Simulation summary

- GaCu$_{2}$Ag (P$\bar{6}$m2): PBEsol bulk modulus 129 GPa
- CaTa$_{2}$O$_{6}$ (calcium metatantalate) (C2/m): PET-OMAD-S (machine-learned potential) bulk modulus 101 GPa
- PtCoCa$_{2}$N (P4/mmm): HSE06 bulk modulus 93 GPa
- Al$_{4}$N$_{3}$P (Cm): PBEsol bulk modulus 151 GPa
- Al$_{2}$Mo$_{3}$Nb$_{3}$ (Pmm2): PBEsol bulk modulus 204 GPa
- AuNiPdTi (I$\bar{4}$m2): SevenNet-0 (machine-learned potential) bulk modulus 167 GPa
- NiPd$_{2}$CoFe$_{2}$ (P4mm): PBEsol bulk modulus 207 GPa
- MgHgSn2As3P (P1): MACE-MPA-0 (machine-learned potential) bulk modulus 50 GPa
- Y3PtZn3Si2 (P-62m): PBEsol bulk modulus 99 GPa
- CsCl-type ruthenium monoaluminide: r²SCAN bulk modulus 223 GPa [lab value: bulk modulus = 208 GPa (polycrystal, experimental column of Table 8)]
- CuAu-ordered copper thiogallate (P$\bar{4}$m2): PBEsol bulk modulus 88 GPa [lab value: CuGaS2 (chalcopyrite, I-42d): bulk modulus = 96 GPa]
- NbTa (Fd$\bar{3}$m): HSE12s bulk modulus 190 GPa
- Sr$_{2}$Si$_{3}$Al (P$\bar{6}$m2): HISS bulk modulus 53 GPa
- MoZrSe$_{4}$ (Pmmn): rVV10 bulk modulus 44 GPa
- AuSc$_{2}$Hf (P4/mmm): PET-OMat-S (machine-learned potential) bulk modulus 82 GPa
- Ni$_{6}$VTi (Cmmm): PBEsol bulk modulus 228 GPa